Calculated properties

## Ti2Mo2N3 (space group C2/m)
r²SCAN results
cell volume per atom: 10.8 Å³ per atom

## Cu2HgSnTe4 (space group I-42m)
r²SCAN results
cell volume per atom: 30.3 Å³ per atom

## RuNiCu2Al4 (space group Pmmm)
SevenNet-l3i5 (machine-learned potential) results
cell volume per atom: 13.1 Å³ per atom

## KAuSe (space group Cmcm)
r²SCAN results
cell volume per atom: 30.0 Å³ per atom
expt.: volume 29.27 Å³/atom (diffraction)

## Mo6As5P (space group P-62m)
SCAN results
cell volume per atom: 15.6 Å³ per atom

## LiAuMoSe4 (space group I-4)
r²SCAN+rVV10 results
cell volume per atom: 26.1 Å³ per atom

## HfZrPtS6 (space group P3m1), (0001) in-plane biaxial strain of +2.25%
rVV10 results
cell volume per atom: 22.3 Å³ per atom

## CsRbAlInO4 (space group P2/m)
GGA-PBEsol results
cell volume per atom: 14.6 Å³ per atom

## CrB-type ZrSi, (010) in-plane biaxial strain of +3%
r²SCAN results
cell volume per atom: 18.5 Å³ per atom
expt.: unstrained ZrSi (Cmcm): volume 17.49 Å³/atom (diffraction)

## CuAg2SnSe4 (space group I-4)
r²SCAN results
cell volume per atom: 25.5 Å³ per atom

## HgAl2SnBr4 (space group C2/m)
GGA-PBEsol results
cell volume per atom: 30.1 Å³ per atom

## SrNi2Al (space group R-3m)
r²SCAN results
cell volume per atom: 19.7 Å³ per atom

## KAlO2 (space group P-3m1)
SevenNet-0 (machine-learned potential) results
cell volume per atom: 11.7 Å³ per atom
expt.: KAlO2 (Pbca): volume 14.35 Å³/atom (diffraction)

## KHCl2 (space group I4/mcm)
GGA-PBEsol results
cell volume per atom: 22.9 Å³ per atom

## CsAlTe2 (space group C2/c)
GGA-PBEsol results
cell volume per atom: 39.5 Å³ per atom

## rock-salt CaO (space group Fm-3m)
GGA-PBEsol results
cell volume per atom: 13.6 Å³ per atom
expt.: volume 13.91 Å³/atom (diffraction)

## HfNb4 (space group R-3m)
GGA-PBEsol results
cell volume per atom: 18.2 Å³ per atom

## MgScTiCSn (space group Pmmm), +2.25% uniaxial strain along [010]
GGA-PBEsol results
cell volume per atom: 16.7 Å³ per atom

## RuPdZn2 (space group Fm-3m)
SCAN+rVV10 results
cell volume per atom: 13.4 Å³ per atom

## Li2ZnSiS2Te2 (space group C2)
r²SCAN+SOC results
cell volume per atom: 23.4 Å³ per atom

## Sr2YAgSe4 (space group P2/m)
PET-OMAD-S (machine-learned potential) results
cell volume per atom: 26.2 Å³ per atom

## CoNiAl2 (space group Pmc21)
HISS results
remark: doubtful: it relaxed to a cell whose proportions differ from the given one's by over 8%
cell volume per atom: 11.5 Å³ per atom

## BeCuAgGeS4 (space group I-4)
DFT-LDA results
cell volume per atom: 17.6 Å³ per atom

## Zn2GeSiN4 (space group I-42m)
GGA-PBEsol results
cell volume per atom: 10.7 Å³ per atom

## ReRh2 (space group Cmcm)
HSE results
cell volume per atom: 13.6 Å³ per atom

## LaYMn2Co2P4 (space group C222)
GGA-PBEsol results
cell volume per atom: 14.4 Å³ per atom

## SrMg2InZn (space group I4mm)
r²SCAN results
cell volume per atom: 26.0 Å³ per atom

## MgCu4P2 (space group P4_2/mnm), (001) in-plane biaxial strain of -1.6%
HSE03 results
cell volume per atom: 13.7 Å³ per atom

## Nb2WZn (space group P4/mmm)
PET-OMat-S (machine-learned potential) results
cell volume per atom: 16.8 Å³ per atom

## SrCa3F8 (space group Pm-3m)
PET-OMAD-S (machine-learned potential) results
cell volume per atom: 13.9 Å³ per atom

## PdAuCu2 (space group R3m)
EAM (force field) results
cell volume per atom: 14.2 Å³ per atom

## B4N2AsP (space group Pm)
GFN1-xTB (tight binding) results
cell volume per atom: 9.2 Å³ per atom